Simulation summary

RPBE gives MoCoSi (F-43m, cubic) (remark: doubtful: it includes the strain energy of another functional's geometry) a ΔE_f of -0.12 eV per atom. HSEsol predicts that Bi substituting for Se in SnSSe (P3m1) (under -1.2% of biaxial strain in the (0001) plane, 1 in 9) has a max. atomic spin moment m_s of 0.267 μ_B. As measured, Bi2Te3 (R-3m) has an electron affinity of 5.2 eV. rev-vdW-DF2 gives a 2D sheet of rhombohedral Bi2Te3 (2 monolayers) an electron affinity χ of 4.71 eV. PET-MAD-S 1.6 (machine-learned potential) gives PdCuSn2 (R3) a mean atomic volume of 19.5 Å^3/atom. r²SCAN gives the (110) surface of B2 FeRh (Pm-3m) (8.4 Å film) a workfunction of 4.84 eV. GGA-PBEsol predicts that the (100) surface of BaCu2As2 (I4/mmm) (10.5 Å film) has a density of states N(E) averaged over approximately E_F ± 0.2 eV of 0.519 states/eV per atom. PET-OMat-S (machine-learned potential) predicts that Fe_{Ge} in ZnGeN2 (P3m1, trigonal) (sublattice concentration 1/9) has a substitution energy E_sub of 1.01 eV. Measurements on CdS (P63mc) find an ionisation energy of 7.21 eV. PBE+D3(BJ) gives a wurtzite CdS(10-10) slab (10.9 Å thick layer) an ionization energy of 5.95 eV. SCAN gives the (110) surface of Y2ScInN4 (P4mm) (11.9 Å film) an electron affinity χ of 2.28 eV. GGA-PBEsol gives NaSbTeSe (P2/m, monoclinic) a bulk modulus B_0 of 34 GPa. PET-MAD-S 1.6 (machine-learned potential) gives Cs2HfS3 (P2_1/m, monoclinic) a lowest optical phonon frequency at Γ (imaginary shown as negative) of 37.04 cm-1. GGA-PBEsol predicts that a film, in (10-10) orientation, of ScCuSi (film thickness ~11 Å, plane indexed on the ordered lattice) has a lattice constant a of 3.910 angstrom, a lattice parameter b of 6.328 angstrom, a mean nearest-neighbor separation of 2.531 angstrom and an out-of-plane distance between the outermost atoms of 9.991 angstrom. Measurements on PtO2 (P-3m1) find a band gap of 1.3 eV (film, optical). HSE06@PBE gives a 2D sheet of α-PtO2 (P-3m1, trigonal) (4 monolayers) a calculated band-gap energy of 2.91 eV. rev-vdW-DF2 predicts that Ta2Nb2BC (P-3m1, trigonal) (remark: doubtful: it includes the strain energy of another functional's geometry) has a ΔE_f of -0.46 eV per atom. In the lab, CdTe (F-43m) shows an ionisation energy of 5.9 eV (photoemission threshold). PBEsol+D3(BJ) predicts that a wurtzite CdTe(10-10) slab (12.1 Å thick layer) has an ionization energy of 5.36 eV. rigid-ion Morse (force field) gives a rutile GeO2(100) slab (13.3 Å thick layer) a surface energy of 2.10 J/m2.